DFT results

(100)-oriented Hg2ZnTeS2 surface (space group #44), 8.6 Å thick film
functional: r2SCAN+D3(BJ)-ATM
surface energy: 0.32 J m⁻²

RuB2 (space group Pmmn), neutral B interstitial, 24-atom cell
functional: DFT (r2SCAN)
maximum displacement of a host atom from its unrelaxed position: 0.138 Å

MgSiO3 (space group #12), neutral oxygen vacancy (next to 1 Mg and 2 Si), 30 atoms/cell
functional: revPBE
theoretical widest band gap in the vicinity of the Fermi level: 2.477 eV
theoretical gap between the highest occupied and lowest unoccupied levels: 2.477 eV
experiment: undoped MgSiO3 (enstatite, Pbca): band gap 8.8 eV (300 K, normal-incidence specular reflectance)

TiAlGa2O6 (space group R3)
functional: RPBE
largest local magnetic moment (spin contribution): 0.766 μB

(110)-oriented 3C-SiC surface, hydrogen-terminated film, 4.6 Å thick
functional: HSE06@PBE
conduction band minimum below the vacuum level: 2.14 eV

BeGePAs (space group #160)
functional: DFT (LDA)
density of electronic states g(E) within roughly 0.4 eV on either side of the Fermi level: 0.084 states/eV per atom

PbFCl-type BaFCl, neutral chlorine vacancy, 24 atoms/cell
functional: DFT (r2SCAN)
mean radial displacement of the defect's first coordination shell (positive outward): -0.008 Å
maximum displacement of a host atom from its unrelaxed position: 0.021 Å

WGeSi (space group #107)
functional: DFT (PBE)
density of electronic states g(E) within roughly 0.2 eV on either side of the Fermi level: 0.158 states/eV per atom
average Fermi velocity: 4.955 10⁵ m/s

CeLaH4 (space group #166)
functional: DFT (PBEsol)
cell parameter a: 3.875 Å
unit-cell parameter c: 19.06 Å

VSeTe (space group #164)
functional: DFT (LDA)
largest local magnetic moment (spin contribution): 0.730 μB

(110)-oriented W2Mo surface (space group #12), 9.0 Å thick film
functional: SevenNet-l3i5 (machine-learned potential)
surface energy: 4.22 J m⁻²

MgTiO3, thin film exposing the (0001) face, with a thickness of about 9 Å
functional: LAK
conduction band minimum below the vacuum level: 1.91 eV

HfZr2TiSi4 (space group #6)
functional: PET-OMAD-S (machine-learned potential)
E_form: -0.94 eV per atom

(11-20)-oriented Ga2Al3As4Sb surface (space group #160), 4.1 Å thick film
functional: optB88-vdW
conduction band minimum below the vacuum level: 3.83 eV

HfTi4N5 (space group I4/m), neutral N vacancy (next to 1 Hf and 5 Ti), 30-atom cell, from the pure elements
functional: DFT (PBE)
ΔEf: 2.72 eV

Zn2GaIn3O8 (space group #166)
functional: DFT (PBE)
CBM effective mass: 0.18 m_e

Cs2TiPS (space group P2/m), Ge substituting for P, 1 in 5
functional: DFT (r2SCAN)
density of electronic states g(E) within roughly 0.4 eV on either side of the Fermi level: 0.454 states/eV per atom
spin polarisation near the Fermi level: 30.28 %
total spin moment ms of the cell: 5.939 μB
largest local magnetic moment (spin contribution): 0.987 μB

BiSbMnFeO6 (space group #146)
functional: DFT (PBEsol)
remark: doubtful: the cell and its end members may not have kept one structure
ΔH_mix relative to Bi2MnFeO6 (R3) and Sb2MnFeO6 (R3): -1.879 meV/atom

SnSi5N8 (space group #6)
functional: DFT (PBEsol)
CBM effective mass: 0.51 m_e

CoNi2Si6 (space group #71), neutral nickel vacancy, 36 atoms/cell
functional: SCAN
density of electronic states g(E) within roughly 0.4 eV on either side of the Fermi level: 0.189 states/eV per atom

HfMoSi2C4 (space group #156)
functional: DFT (PBE)
density of electronic states g(E) within roughly 0.4 eV on either side of the Fermi level: 0.284 states/eV per atom

Ru2Ni (space group P-3m1)
functional: AM05
remark: without LO-TO splitting
maximum zone-center phonon frequency (no LO-TO splitting): 254 cm-1

K2PdBr4 (space group P4/mmm)
functional: HSEsol
remark: doubtful
theoretical widest band gap in the vicinity of the Fermi level: 2.573 eV
experiment: optical gap 1.82 eV (single crystal, 8 K, optical absorption)

Mg3Ni20B6 (space group #225), neutral nickel interstitial, 29 atoms/cell
functional: DFT (PBEsol)
remark: doubtful
density of electronic states g(E) within roughly 0.4 eV on either side of the Fermi level: 0.675 states/eV per atom